GeSb2Te4 (R3m), -1% biaxial strain in the (0001) plane by HSE06 -> computed band gap 0.40 eV
hexagonal Cu<sub>2</sub>Zn<sub>4</sub>AlSi (P-6m2) by SevenNet-l3i5 (machine-learned potential) -> elastic constant C11 124.5 GPa, elastic constant C12 109.1 GPa, elastic constant C13 62.59 GPa, elastic constant C33 127.3 GPa, elastic constant C44 -2.33 GPa
cubic HfAg<sub>2</sub>In (F-43m) by PET-OMAD-S (machine-learned potential) -> lowest optical phonon at the zone centre (negative if imaginary) 97.34 cm⁻¹
AuIn4AlTe8 (P-42m), on the lattice of AgIn4AlTe8 by r2SCAN -> computed smallest direct gap 0.671 eV
cubic MgY<sub>3</sub>N (Pm-3m) by r2SCAN -> lattice constant a 4.880 Å, density 4.359 g/cm³, mean distance to the nearest neighbour 2.642 Å, shortest distance from Mg to its first shell of neighbours 3.450 Å, longest distance from Mg to its first shell of neighbours 3.450 Å
monoclinic InSbS<sub>2</sub>Se (P2<sub>1</sub>/m) by HSE06+D3(BJ) -> volume 24.5 Å³/atom
orthorhombic NH<sub>4</sub>Br (Imm2) by PBEsol (remark: doubtful: two programs disagree under PBEsol) -> volume 14.2 Å³/atom; vs observed: NH4Br (P-43m): volume 10.67 Å³/atom (diffraction)
K2InCoO4 (Cm) by r2SCAN -> net moment 0.00 μB/atom
monoclinic BaLaZn<sub>2</sub>Si<sub>2</sub> (C2/m) by LDA -> density of states within about 0.4 eV of the Fermi level 0.541 states/eV per atom
Cu2IrZn (P4/mmm) by r2SCAN -> lattice constant a 3.657 Å, lattice constant c 3.770 Å, density 12.67 g/cm³, mean distance to the nearest neighbour 2.586 Å
tetragonal ordered ZnGe<sub>0.5</sub>Si<sub>0.5</sub>N<sub>2</sub> (I-42m), -3% [001] uniaxial strain by evGW0@r2SCAN -> computed smallest direct gap 3.620 eV
trigonal Mg<sub>2</sub>Pd (P-3m1) by PBEsol -> volume 17.2 Å³/atom
orthorhombic MgCaZn<sub>3</sub>Se<sub>5</sub> (Imm2) by SevenNet-l3i5 (machine-learned potential) -> volume 26.4 Å³/atom
monoclinic BaPtAs<sub>2</sub>O<sub>8</sub> (C2/m) by r2SCAN (remark: doubtful) -> hole mass (harmonic mean over directions) 2.357 m_e
Be2Zn2TeSe3 (Pm), +2% biaxial strain in the (100) plane, other dimensions held by r2SCAN -> computed band gap 1.86 eV
YScN2 (Pmmn) by PET-OMat-S+D3(BJ) (machine-learned potential) -> lowest optical phonon at the zone centre (negative if imaginary) 139.7 cm⁻¹